Computed values

1. Sr3CdO4 in R-3m: r2SCAN+rVV10 V/N 15.8 Å3/atom
2. rhombohedral YCr₃(BO₃)₃ in R32: GGA-PBE V/N 12.3 Å3/atom
3. monoclinic CNSeI in P2₁: r2SCAN+D4 V/N 27.1 Å3/atom
4. Mo2ReB3 in Cmcm: GGA-PBE V/N 10.3 Å3/atom
5. orthorhombic Mn₂SnOF₄ in Imm2: r²SCAN V/N 14.2 Å3/atom
6. CsCl-type HoAu: r²SCAN V/N 22.5 Å3/atom; vs observed: volume = 22.20 Å³/atom (diffraction)
7. Cs2PdBi2 in Cmcm: HSE V/N 42.9 Å3/atom
8. tetragonal LiMnBi in P4/nmm: r2SCAN+rVV10 V/N 21.8 Å3/atom
9. Co2TiO4 in Imma: r2SCAN+U+rVV10 V/N 10.8 Å3/atom
10. orthorhombic LaAlS₃ in Pnma: GGA-PBE V/N 20.1 Å3/atom
11. monoclinic CsLiPtSe₃ in C2/m: vdW-DF-cx V/N 26.6 Å3/atom
12. tetragonal CsMnF₄ in P4/n: r2SCAN+rVV10 V/N 16.3 Å3/atom; vs observed: volume = 17.45 Å³/atom (293 K, diffraction)